Calculated properties

CdCl2-type nickel dichloride [R-3m], ε_biax = -4.5% in the (0001) plane; DFT-LDA; lowest optical phonon at the zone centre (negative if imaginary) 191.4 cm⁻¹
Sc4Al3N7 [R-3m], (0001) biaxial strain, ε∥ = -4.5%, ε⊥ = 0; r2SCAN meta-GGA; hole mass (harmonic mean over directions) 0.535 m_e; energy relative to the unstrained cell 86.23 meV/atom; mean in-plane stress, positive in tension -33.15 GPa
TaNO [C2/m], ε_[010] = +2.25%, uniaxial; HSE06@PBE; computed band gap 3.30 eV [observed: unstrained TaNO (C2/m): band gap 2.03 eV (powder, optical)]
Ru7Co [Pmmm]; r2SCAN meta-GGA (remark: doubtful: it includes the strain energy of another functional's geometry); formation energy 0.15 eV/atom
CsKTeCl6 [F-43m]; PET-MAD-S 1.6 (machine-learned potential); formation energy -1.50 eV/atom
TaVSi [Pnma]; GGA-PBE; lattice constant a 6.570 Å; lattice constant b 3.397 Å; lattice constant c 7.905 Å
HfWVC3 [P-3m1], under 5 GPa; GGA-PBE; volume 10.4 Å³/atom
Ca2In2O5 [I4/mmm]; r2SCAN meta-GGA (remark: doubtful: the k-mesh, or the interpolation on it, may be too coarse); bulk modulus 87 GPa
Zn4Ta2O9 [P-3c1], (0001) biaxial strain, ε∥ = -1.5%, ε⊥ = 0; r2SCAN meta-GGA; computed smallest direct gap 3.720 eV
fluorite-type lanthanum dihydride, ε_[001] = +0.75%, uniaxial; PET-OMAD-S (machine-learned potential); energy relative to the unstrained cell -0.221 meV/atom; uniaxial stress, positive in tension -0.602 GPa
Sn2CO [R-3m]; GGA-PBEsol; density 7.613 g/cm³; mean distance to the nearest neighbour 2.416 Å; lattice constant a 3.456 Å; lattice constant c 16.79 Å; mean distance from the Sn site to its 6 nearest neighbours 2.438 Å
Ni3Al4 [C2/m], ε_[010] = -1%, uniaxial; GGA-PBEsol; lattice constant a 11.32 Å; lattice constant b 3.803 Å; lattice constant c 4.770 Å; density 4.819 g/cm³; mean distance to the nearest neighbour 2.389 Å; shortest distance from Ni to its first shell of neighbours 2.377 Å
K2NaNb3S9 [P3m1]; GGA-PBEsol; computed smallest direct gap 0.318 eV
NaLiTiMoO6 [R3]; GW (G₀W₀@PBEsol); computed smallest direct gap 3.856 eV
zinc blende indium(III) arsenide, ε_[111] = -0.75%, uniaxial; PET-OMat-S+D3(BJ) (machine-learned potential); volume 28.5 Å³/atom [observed: unstrained InAs (F-43m): volume 27.79 Å³/atom (diffraction)]
gallium(III) phosphide [R-3m]; GW (G₀W₀@PBE); computed band gap 1.30 eV [observed: GaP (zincblende, F-43m): band gap 2.25 eV (300 K)]
SnHfSiO6 [P2]; GGA-PBE; electron effective mass 0.76 m_e
Ni2GeSi [Pmc21]; DFT-LDA; formation energy -0.48 eV/atom
Mn6SiSnC2 [P4/mmm], ε_biax = -1.2% in the (001) plane; GGA-PBEsol (remark: doubtful); energy relative to the unstrained cell 5.642 meV/atom
SrFeO2 [P4/mmm]; GGA-PBEsol; volume 12.9 Å³/atom [observed: volume 13.84 Å³/atom (diffraction)]
Ti6PtPd [P4/mmm]; GGA-PBE; formation energy -0.35 eV/atom
Pd6TlBBi [P-6]; r2SCAN meta-GGA; density 12.10 g/cm³; mean distance to the nearest neighbour 2.521 Å; lattice constant a 7.232 Å; lattice constant c 3.219 Å; mean distance from the Tl site to its 11 nearest neighbours 2.898 Å
PbSc2ZrO6 [I-42m]; GGA-PBEsol; electron effective mass 1.51 m_e
Ta2PdS6, sheet, isotropic in-plane strain of +1%; GGA-PBE; density of states within about 0.2 eV of the Fermi level 0.102 states/eV per atom; energy relative to the unstrained cell 2.282 meV/atom; mean in-plane stress, positive in tension 1.157 N/m